DFT results

Experiment gives NiS (P63/mmc) a bulk modulus of 156 GPa (NiAs type, diamond-anvil powder XRD). We ran vdW-DF-cx on hexagonal NiS and found that its compression modulus is 152 GPa.
We ran revTPSS, Reuss's bound, as under hydrostatic pressure on NaCaB5O6(OH)6·5H2O [P-1] and found that its compression modulus is 29 GPa.
In experiments on RbTi2(PO4)3 (R-3c), the bulk modulus is 104 GPa (R-3c, single crystal, high-pressure single-crystal XRD). We ran LDA, Reuss's bound, as under hydrostatic pressure on RbTi2(PO4)3 [R-3c] and found that its compression modulus is 125 GPa.
As measured, ScAl3 (Pm-3m) has a bulk modulus of 99 GPa (L1_2, 298 K). We ran PBE+D3 on L12 ScAl3 and found that its compression modulus is 94 GPa.
Measurements on CrH (P63/mmc) find a bulk modulus of 248 GPa (298 K, DAC XRD compression). We ran rVV10 on hexagonal CrH and found that its compression modulus is 245 GPa.
In experiments on Zr (P63/mmc), the bulk modulus is 94.5 GPa (adiabatic, ultrasonics). We ran PBEsol, Reuss's bound at 300 K, on the crystal relaxed again in that on α-Zr [P63/mmc] and found that its compression modulus is 97 GPa.
As measured, ZrW2O8 (P213) has a bulk modulus of 104.3 GPa (0 K, resonant ultrasound). When cubic ZrW2O8 [P213] is calculated with PBE+D3 (remark: D3 may have made this false), the compression modulus is 90 GPa.
In the lab, Nb2AlC (P63/mmc) shows a bulk modulus of 165 GPa (sound velocities). When Nb2AlC MAX phase [P63/mmc] is calculated with SCAN, the compression modulus is 187 GPa.